DFT results

Crystal; Symmetry; Case; Theory; Remark; Result; experiment
Ti₂NbVO₈ (titanium niobium vanadium oxide); P1, no. 1; neutral O vacancy defect (next to 2 Nb and 1 Ti), 36-atom supercell; LDA; doubtful: the moment doesn't fit the electron count, so bands are partly filled on this k-mesh; "computed largest E_g near the Fermi energy 1.956 eV; computed highest occupied to lowest unoccupied eigenvalue gap 0.000 eV"; -
ScGaAlN₃ (scandium gallium aluminum nitride); Imm2, no. 44; (010) facet, 6.6-Å-thick slab; HSE06; -; ionization potential (IP) 5.09 eV; -
γ-GaSe; R3m; -; LDA; -; computed direct gap E_g,dir 0.551 eV; band gap 2.0 eV
ScCl₃ (scandium chloride); R3̄, no. 148; Zr incorporated on the Sc sublattice, 25% Zr-doped; LDA; -; "total spin magnetic moment of the cell 1 Bohr magnetons; largest local spin magnetic moment μ_spin 0.628 Bohr magnetons"; -
Pd3In; -; (100) film, about 8 Å thick ({110} on the underlying tetragonal axes), with Tl for the outermost In; PBE; -; electron work function 4.43 eV; -
ordered Mg₀.₅Zn₀.₅O; P3m1, no. 156; Sb incorporated on the Mg sublattice (site 1 of 2), 1 out of 8; PBE; -; "length of lattice vector a 3.347 Å; c-axis length 10.53 Å; ⟨d⟩ from the doped site to its 4 NNs 2.184 Å; relative change in volume per atom 3.947 %"; -
S; P3121; Br substituting for S, 1 in 27; AM05; doubtful: it includes the strain energy of another functional's geometry; energy of substitution 0.77 eV; -
WMo2; P-3m1; (10-10) surface, 3.8 Å film; LDA; -; DOS within ~0.2 eV of E_F 1.109 states/eV per atom; -
cubic GaAs; -; -; PBEsol; -; computed band-gap energy 0.38 eV; band gap 1.4 eV (300 K)
W₃SeS₅; -; ultrathin sheet; LDA; doubtful: the cell and its end members may not have kept one structure; mixing enthalpy ΔH_mix with respect to WSe₂ and WS₂ in the same 2D structure -0.140 meV/atom; -
NbV₃O₈ (niobium vanadium oxide); C2/m, no. 12; W incorporated on the Nb sublattice, 1 out of 4; r2SCAN; -; "DOS within ~0.4 eV of E_F 0.393 states/eV per atom; spin polarization near the Fermi level 99.28 %; total spin magnetic moment of the cell 17 Bohr magnetons; largest local spin magnetic moment μ_spin 1.165 Bohr magnetons"; -
MoReS₂Te₂; Imm2, no. 44; neutral Re vacancy defect, 24-atom host supercell, chemical potentials taken from the elemental phases; MACE-MPA-0 (machine-learned potential); -; formation energy 2.34 eV; -
ordered Sc₀.₅Al₀.₅N; P4/mmm, no. 123; (110) facet, 8.6-Å-thick slab; r2SCAN; -; ionization potential (IP) 3.73 eV; -
PbZnSSe; P3m1; -; HSE06; -; "computed largest E_g near the Fermi energy 0.725 eV; computed highest occupied to lowest unoccupied eigenvalue gap 0.725 eV"; -
Li; -; (112̄0)-oriented slab, ca. 8 Å thick, outermost lithium exchanged for silver; PBE; -; electron work function 4.08 eV; -
Na-In-Pb compound Na₂In₃Pb₃; Pmmm, no. 47; -; PBE; -; formation energy -0.10 eV atom⁻¹; -
gamma-PtBi₂; -; (101̄0) facet, 17.3-Å-thick slab; PBEsol; doubtful: it includes the strain energy of another functional's geometry; specific surface energy 0.83 J/m²; -
face-centered cubic Pd; -; (001) facet, 11.6-Å-thick slab; r2SCAN+SOC; -; electron work function 5.08 eV; Pd (Fm-3m): work function 5.12 eV (given as minus the chemical potential of the bulk metal)
Nb₂WCN₂; P3m1, no. 156; neutral Nb vacancy defect (next to 3 C and 3 N), 24-atom supercell; r2SCAN; -; DOS within ~0.4 eV of E_F 0.195 states/eV per atom; -
ordered Hf₀.₂₅Zr₀.₂₅Ti₀.₅S₂; P2/m, no. 10; -; PBE+D3(BJ); -; "length of lattice vector a 6.066 Å; b lattice parameter 3.502 Å; c-axis length 11.25 Å"; -
Co-Fe compound CoFe; P6̄m2, no. 187; (112̄0) facet, 6.2-Å-thick slab; PBE; -; largest local spin magnetic moment μ_spin 2.891 Bohr magnetons; -
Pt-Ni-Cu-Al compound PtNi₂CuAl₆; P3m1, no. 156; (112̄0) facet, 4.1-Å-thick slab; PBEsol; -; computed band-gap energy 0.00 eV; -
AlInN2; P4/mmm; (110) surface, 4.4 Å film; HSE06@PBE; -; electron affinity (EA) 3.36 eV; -
fergusonite YNbO₄; -; (010) facet, 10.9-Å-thick slab; PBEsol; -; electron affinity (EA) 3.72 eV; -
TiGaCl6; R3; sheet, 2 layers; r2SCAN; -; electron affinity (EA) 5.43 eV; -
In2S3; R-3c; (10-11) surface, 8.2 Å film; r2SCAN; -; ionization potential (IP) 7.06 eV; -
Ca₂Mg₄AsN₃; P1, no. 1; Zn incorporated on the Ca sublattice (5-fold site), 1 out of 6; HSE06; -; "computed largest E_g near the Fermi energy 1.166 eV; computed highest occupied to lowest unoccupied eigenvalue gap 1.166 eV"; -
CaCu5-type YCo₅; -; -; revPBE; -; computed band-gap energy 0.00 eV; -
SnSi₅C₆; P3m1, no. 156; -; PET-MAD-S 1.6 (machine-learned potential); -; formation energy -0.06 eV atom⁻¹; -
ordered Ga₀.₅Al₀.₅N; P3m1, no. 156; -; PBEsol; -; "length of lattice vector a 3.147 Å; c-axis length 15.28 Å"; -
ordered W₀.₅Mo₀.₅SeTe; Pmn2₁, no. 31; -; PBE+D3(BJ); -; "length of lattice vector a 3.352 Å; b lattice parameter 6.100 Å; c-axis length 13.54 Å; theoretical density 8.312 g/cm^3; mean NN distance 2.614 Å; average interlayer spacing 6.771 Å"; -
MnNbO₄ (manganese niobium oxide); I4̄m2, no. 119; (100) facet, 5.9-Å-thick slab; PBE; -; "mean NN distance 1.869 Å; separation of the film's two opposite outermost atomic planes 5.992 Å; shortest interatomic distance 1.720 Å"; -